Calculated properties

r²SCAN run on simple cubic Bi (Pm-3m), started as Pm-3m finished: volume = 34 Å³/atom; vs measured: Bi (R-3m): volume 34.99 Å³/atom (4 K, diffraction)
GGA-PBE run on Cu2CoSnS4 (Fmm2), +2% uniaxial strain along [001] finished: volume = 20 Å³/atom; vs measured: unstrained Cu2CoSnS4 (I-42m): volume 19.63 Å³/atom (diffraction)
MACE-MPA-0+D3(BJ) (machine-learned potential) run on ordered In0.5GaAl0.5O3 (#8) (remark: without LO-TO splitting) finished: highest Γ-point phonon frequency = 790 1/cm
GW (G₀W₀@PBE) run on ordered Ge0.375Si0.625 (#156), (0001) plane strained biaxially by -2% finished: calculated direct gap E_g,dir = 1.261 eV
PW91 run on Zr2TiNiSi4 (#6), -3% strain along [010], no Poisson relaxation finished: N(E) within ~0.2 eV of E_F = 0.512 states/eV per atom
optB88-vdW run on GeSb2SeTe3, 2D form, +4% in-plane biaxial strain (remark: without LO-TO splitting) finished: highest Γ-point phonon frequency = 158 1/cm
GGA-PBE run on SrCdF4 (#166) finished: heat of formation = -3.2 eV/atom
GGA-PBE run on B2NP (#8), (001) plane strained biaxially by +1.5% finished: directional harmonic mean hole mass ⟨1/m_h*⟩⁻¹ = 0.407 m_e
HSE06@PBE run on clinoenstatite (magnesium metasilicate) finished: calculated band-gap energy = 6.5 eV; vs measured: MgSiO3 (enstatite, Pbca): band gap 8.8 eV (300 K, normal-incidence specular reflectance)
CHGNet 0.3.0 (machine-learned potential) run on Co6Cu (#166), (0001) plane strained biaxially by +1% finished: strain energy E_s = 1.510 meV/atom, mean in-plane stress σ_∥ (positive = tensile) = 2.260 GPa
DFT-LDA run on Co7Ge2Si2 (#156) finished: heat of formation = -0.3 eV/atom
HSE06@PBE run on beta-SnS (Cmcm) finished: calculated direct gap E_g,dir = 1.102 eV; vs measured: SnS (orthorhombic, Pnma): smallest direct gap 1.3 eV (bulk)
BLYP run on elemental gallium (#64) finished: N(E) within ~0.2 eV of E_F = 0.259 states/eV per atom
MACE-MPA-0 (machine-learned potential) run on Fe2CoPt (#25), (001) plane strained biaxially by -0.8% (remark: doubtful: it relaxed to a cell whose proportions differ from the given one's by over 8%) finished: strain energy E_s = 0.453 meV/atom, mean in-plane stress σ_∥ (positive = tensile) = -0.720 GPa
GGA-PBE run on TiCoSi (P-62m), -2.4% biaxial strain in the (11-20) plane finished: unit-cell parameter a = 5.946 Å, c lattice constant = 3.623 Å, mass density = 5.927 g/cc, mean nearest-neighbor separation = 2.381 Å, d_min(Ti–first shell) = 2.525 Å, longest Ti bond length in the first coordination shell = 3.153 Å
GGA-PBE run on AgCrSeTe (R3m), +1.5% biaxial strain in the (0001) plane finished: largest local magnetic moment (spin contribution) = 2.791 μB
PBEsol+D3(BJ) run on In3Ga3Se5Te (Cm) (remark: doubtful: it includes the strain energy of another functional's geometry) finished: heat of formation = -0.4 eV/atom
r²SCAN run on Sc2AlN3 (P-3m1) finished: elastic stiffness constant C13 = 93.32 GPa, elastic stiffness constant C33 = 505.2 GPa, elastic stiffness constant C44 = 149.7 GPa, isotropic Poisson ratio (VRH) = 0.217, aggregate compressional wave velocity V_P = 10.20 km s⁻¹, S-wave velocity of the polycrystalline material = 6.128 km s⁻¹
PET-OMat-S (machine-learned potential) run on ordered MgSn0.5Ge0.5O3 (#146) finished: elastic stiffness constant C44 = 68.33 GPa, isotropic Poisson ratio (VRH) = 0.268, aggregate compressional wave velocity V_P = 7.062 km s⁻¹, S-wave velocity of the polycrystalline material = 3.974 km s⁻¹, Debye characteristic temperature from elastic data = 593.9 K
GGA-PBE run on Na4ZrCO6 (C2), +1.5% biaxial strain in the (010) plane finished: unit-cell parameter a = 11.30 Å, lattice constant b = 5.910 Å, c lattice constant = 6.399 Å, mass density = 2.703 g/cc, mean nearest-neighbor separation = 1.838 Å, d_min(Na–first shell) = 2.235 Å
GGA-PBE run on ordered Ge2.5Si0.5N4 (#6) finished: unit-cell parameter a = 8.068 Å, lattice constant b = 3.091 Å, c lattice constant = 8.082 Å, mass density = 4.783 g/cc, mean nearest-neighbor separation = 1.827 Å, β (conventional cell) = 119.9 degrees
MACE-MPA-0 (machine-learned potential) run on CuLi2Sb (#225), constrained to the NaLi2Sb lattice (remark: without LO-TO splitting) finished: highest Γ-point phonon frequency = 247 1/cm
GGA-PBE run on Er4Ni3B6 (R-3m) finished: unit-cell parameter a = 5.281 Å, c lattice constant = 22.04 Å
MS2 run on ScInO3 (#155), (0001) plane strained biaxially by +2% finished: electron effective mass m* = 0.34 m_e
rev-vdW-DF2 run on ordered GeS0.75Se0.25, 2D form finished: CBM depth below vacuum = 3.6 eV
GGA-PBE run on VPt2S6, sheet, on the lattice of VPt2Se6 finished: work function = 6.0 eV
GGA-PBE run on rutile ruthenia, +2% (001) biaxial strain, out-of-plane dimension fixed finished: N(E) within ~0.2 eV of E_F = 0.628 states/eV per atom
r²SCAN run on Na3F2Cl (#12) finished: heat of formation = -2.6 eV/atom
GGA-PBE run on ordered Mg0.25Zn0.75O (#156), -2.25% (10-10) biaxial strain, out-of-plane dimension fixed finished: directional harmonic mean hole mass ⟨1/m_h*⟩⁻¹ = 0.842 m_e, strain energy E_s = 11.81 meV/atom, mean in-plane stress σ_∥ (positive = tensile) = -6.796 GPa
DFT-LDA run on ordered Cd0.5Zn0.5S0.5Se0.5 (#156), at 2 GPa finished: lowest q = 0 optical phonon frequency ν_opt (minus sign if imaginary) = 27.11 1/cm
WC run on ordered Hf0.75Ti0.25Se2 (#65) finished: calculated band-gap energy = 0.0 eV
GGA-PBE run on Hf2SiNb2N5 (#71) finished: N(E) within ~0.2 eV of E_F = 0.366 states/eV per atom